Calculated properties

Within DFT (r2SCAN), Y7ScO12 (C2/c) is found to have a mean atomic volume of 14.5 Å^3/atom.
Bi2Au4O5 (Pnna) was studied in DFT (r2SCAN), where its mean atomic volume equals 16.9 Å^3/atom.
Within vdW-DF-cx, In2As2Te5 (P-3m1) is found to have a mean atomic volume of 28.4 Å^3/atom.
WC-type CrC (P-6m2) was studied in DFT (r2SCAN), where its mean atomic volume equals 8.2 Å^3/atom.
ScRuGe (P-62m) was studied in r2SCAN+rVV10, where its mean atomic volume equals 16.0 Å^3/atom.
Within DFT (r2SCAN), La2Co2Rh3B4 (Fmmm) is found to have a mean atomic volume of 13.3 Å^3/atom.
Within DFT (r2SCAN), LaNb7O12 (P21/c) is found to have a mean atomic volume of 12.5 Å^3/atom.
V5GaC2 (Amm2) (without spin polarization) was studied in DFT (r2SCAN), where its mean atomic volume equals 11.6 Å^3/atom.
sulvanite-type Cu3VTe4 (P-43m) was studied in r2SCAN+rVV10, where its mean atomic volume equals 25.0 Å^3/atom.
Sr3Ga2O6 (R-3) was studied in r2SCAN0, where its mean atomic volume equals 16.0 Å^3/atom.
Within DFT (r2SCAN), AgZn2Al (R-3m) is found to have a mean atomic volume of 15.5 Å^3/atom.
Within r2SCAN+rVV10, scheelite-type CaZnF4 is found to have a mean atomic volume of 12.4 Å^3/atom. Experiment gives CaZnF4 (I41/a) a volume of 13.00 Å³/atom (diffraction).
CeRuGe5 (C2/m) was studied in DFT (r2SCAN), where its mean atomic volume equals 19.6 Å^3/atom.
Within r2SCAN+rVV10, ordered AgI1.5Br0.5 (P21/m) is found to have a mean atomic volume of 32.6 Å^3/atom.
Within r2SCAN+rVV10, NaCl-type LaSb is found to have a mean atomic volume of 34.8 Å^3/atom. As measured, it has a volume of 33.93 Å³/atom (diffraction).
K3AlF6 (Fm-3m) was studied in DFT (r2SCAN), where its mean atomic volume equals 15.6 Å^3/atom.
Within DFT (r2SCAN), TbIrSi (Pnma) is found to have a mean atomic volume of 18.0 Å^3/atom. Measurements on TbIrSi (Pnma) find a volume of 17.88 Å³/atom (diffraction).
Within r2SCAN+rVV10, L10 PtZn is found to have a mean atomic volume of 14.0 Å^3/atom. Experimentally, it has a volume of 14.40 Å³/atom (diffraction).
Within DFT (r2SCAN), cotunnite-type BaCl2 is found to have a mean atomic volume of 29.6 Å^3/atom. Experiment gives it a volume of 29.24 Å³/atom (diffraction).
Within DFT (r2SCAN), Sc3RhC4 (C2/m) is found to have a mean atomic volume of 11.6 Å^3/atom. In experiments on Sc3RhC4 (C2/m), the volume is 11.55 Å³/atom (diffraction).
Within DFT (r2SCAN), Hf2ReCo3 (P63/mmc) is found to have a mean atomic volume of 14.4 Å^3/atom.
TiPdAu2 (Pmmn) was studied in DFT (r2SCAN), where its mean atomic volume equals 16.1 Å^3/atom.
HfWO4 (C2/m) was studied in DFT (r2SCAN), where its mean atomic volume equals 11.5 Å^3/atom.
Within DFT (r2SCAN), PtS (P42/mmc) is found to have a mean atomic volume of 18.7 Å^3/atom. In the lab, it shows a volume of 18.36 Å³/atom (diffraction).
Within DFT (r2SCAN), YZnAl (P63/mmc) is found to have a mean atomic volume of 20.7 Å^3/atom.
Sc2Cr2O7 (C2/m) was studied in r2SCAN+U, where its mean atomic volume equals 12.5 Å^3/atom.
NaSi2O4(OH) (C2/m) was studied in DFT (r2SCAN), where its mean atomic volume equals 11.9 Å^3/atom.
CoH (Fm-3m) was studied in OFR2, where its mean atomic volume equals 6.1 Å^3/atom.
NdIr3Ga2 (P6/mmm) was studied in DFT (r2SCAN), where its mean atomic volume equals 17.4 Å^3/atom.
Within DFT (r2SCAN), CaBe2N2 (I4/mcm) is found to have a mean atomic volume of 10.5 Å^3/atom. As measured, it has a volume of 10.64 Å³/atom (diffraction).
Ti2Sn3O10 (P-421m) was studied in hybrid DFT (HSE06), where its mean atomic volume equals 11.3 Å^3/atom.
Within DFT (r2SCAN), Zr3CuO (Cmcm) is found to have a mean atomic volume of 16.4 Å^3/atom.